Compound, Symmetry, System, experiment, Method, Remark, Result
Ni₅Te₃, "Pmmn, no. 59", "(101) surface plane, without spin polarization", -, r2SCAN meta-GGA, -, work function 4.5 eV
Lu4MgAl6O16, C2/m, -, -, DD-r2SCANH with spin-orbit coupling, -, excess of the least direct gap over the band gap by DD-r2SCANH 0.05 eV
Sc₈HTe₁₂, "Amm2, no. 38", without spin polarization, -, r2SCAN+rVV10, -, density 5.27 g/cm³; cohesive energy 4.43 eV/atom; states at Fermi level 0.237 per eV per atom
HfY₄N₅, "I4/m, no. 87", (001) surface plane, -, r2SCAN meta-GGA, -, adsorption energy of whole H2 in r2SCAN -0.10 eV
Ir₂Pb₃Te₃, "R3̄, no. 148", (101̄1) surface plane, -, r2SCAN+rVV10, -, work function 4.5 eV
Ti₈C₇, "P4₃32, no. 212", -, -, r2SCAN meta-GGA, -, mean surface energy of the equilibrium shape 1.96 J/m²; share of the equilibrium shape on its main form of face 100 %; flatness of the equilibrium shape 1; elongation of the equilibrium shape 1; formation energy of a 5 nm particle -0.795 eV per atom
Y2AgGaO5, P31m, (0001) surface, -, r2SCAN meta-GGA, -, surface energy 1.2 J/m²
AlSi₂S, "R3̄m, no. 166", (0001) surface plane, -, r2SCAN meta-GGA, -, ionization potential 4.6 eV
SnCdF₄, "C2/c, no. 15", -, -, GGA-PBEsol, -, density 5.51 g/cm³; energy above competing phases 34 meV/atom
Mo₅Bi₁₄O₃₆, "C2, no. 5", -, -, HSE06 hybrid DFT, -, calculated band gap 3.8 eV
Ca3(PO4)2, P-1, -, "Ca3(PO4)2 (R-3m): bulk modulus 100.2 GPa (powder, 300 K, synchrotron XRD in diamond-anvil cell to 40 GPa)", r2SCAN meta-GGA, -, bulk modulus 74 GPa
AgBaTeF, "P4/nmm, no. 129", -, -, r2SCAN+rVV10, -, calculated least direct gap 2.09 eV
Hf6BiTe, P4/mmm, -, -, r2SCAN meta-GGA, -, formation energy -0.2 eV per atom
Zr₃AlGe₂Te₃, "Pmmn, no. 59", (001) surface plane, -, r2SCAN meta-GGA, "on (001), nearest to Te and Zr", barrier to splitting gaseous H2 in r2SCAN 1.83 eV; transition-state energy for splitting H2 in r2SCAN 1.83 eV; energy of H2's fragments side by side in r2SCAN 1.42 eV
YFeGe2O7, P21/c, -, -, r2SCAN+U, -, largest atomic moment 3.92 μB; magnetisation 0.00 T; lead of parallel spins over the best other order -5 meV per magnetic atom
Al₄In₄MgPbF₃₀, "P1̄, no. 2", -, -, r2SCAN+rVV10, -, calculated band gap 3.9 eV
BeCdSe₂, "Cc, no. 9", -, -, r2SCAN+rVV10, -, bulk modulus 66 GPa
Fe2Ni3, C2/m, interstitial H, -, r2SCAN meta-GGA, in a cell of 15 atoms, binding energy of one added H atom -0.19 eV; volume that one added H atom takes up 2.2 Å³
Ti2MoSi2, P4/mbm, -, -, r2SCAN meta-GGA, -, bulk modulus 182 GPa
Ti4NbOs, C2/m, (110) surface, -, r2SCAN meta-GGA, -, work function 3.6 eV
MoS2, P-62c, -, MoS2 (P63/mmc): density 4.9 g/cm³ (given as specific gravity), rev-vdW-DF2, -, density 4.74 g/cm³; energy above competing phases 13 meV/atom
Nb₈RuO₉, "Pmmm, no. 47", without spin polarization, -, r2SCAN meta-GGA, -, formation energy -2.1 eV per atom
Al₂MgSiN₄, "Pc, no. 7", -, -, HSE06 hybrid DFT, -, calculated band gap 5.4 eV
Li2ThTe3, Fddd, -, -, r2SCAN meta-GGA, -, calculated least direct gap 1.80 eV
InAsO₃, "Pnma, no. 62", -, -, "r2SCAN, without spin-orbit coupling, over all directions", -, mean electron effective mass 0.88 electron masses
Zn₇GeS₁₆H₁₆, "C2, no. 5", -, -, "derived from HSE06, and from the study of self-trapping (r2SCAN, with the carrier's self-interaction removed), with any spin-orbit correction", -, "calculated band gap, with any spin-orbit shift, less the depth of the self-trapped hole's level 1.76 eV"
In₄CdP₄S, "R3m, no. 160", (112̄0) surface plane, -, r2SCAN+rVV10, -, surface energy 0.8 J/m²
Ti₁₇Hf₅Bi₂O₄₈, "P1, no. 1", -, -, HSE06 hybrid DFT, -, volume 11 Å³ per atom
Ti₃Bi₄O₁₂, "Cc, no. 9", -, Ti3Bi4O12 (Fmmm): volume 12.97 Å³/atom (diffraction), r2SCAN meta-GGA, -, volume 13 Å³ per atom
Cu₂CaNa₂Si₂Se₆, "C2, no. 5", -, -, r2SCAN+rVV10, -, volume 23 Å³ per atom
TcSn15Ge31Si16O, P1, -, -, r2SCAN meta-GGA, -, shear modulus 45 GPa; Young's modulus 109 GPa
wolframite-type ScTaO4, P2/c, Mg on Sc's site, -, "r2SCAN, against HSE06's band edges", -, "defect's acceptor level, above the valence-band top 1.03 eV"